DFT results

cubic perovskite CaVO3 / PBE / volume 10.9 Å³ per atom
KLiBr3 (space group R3c), keeping the KAgBr3 lattice / PBE / density of states within about 0.2 eV of the Fermi level 1.448 states/eV per atom
Hf2ZrMoN4 (space group P-6m2), P-6m2 order with 0% unlike pairs / PET-OMAD-S (machine-learned potential) / energy relative to the P3m1 order -0.047 meV/atom
InGaTe2 (space group P-6m2) / r2SCAN+rVV10 / calculated smallest direct gap 0.805 eV
Ga2YN3 (space group Immm), keeping the Sc2YN3 lattice / PBE / mean distance to the nearest neighbour 2.213 Å / mean distance from the Ga site to its 6 nearest neighbours 2.289 Å
Ta2NbPO10 (space group Amm2) / r2SCAN+D3(BJ) / mean electron mass 2.06 electron masses
IrCoGeSi (space group P2_1), ε_[001] = +1%, uniaxial / LDA / calculated band gap 0.00 eV
Ga2AlN3 (space group P3m1), uniaxially strained by +3% along [11-20], zero transverse strain / PBE / calculated band gap 2.33 eV [observed: Ga2AlN3 (alloy, P63mc): band gap 4.09 eV (film, photoluminescence peak)]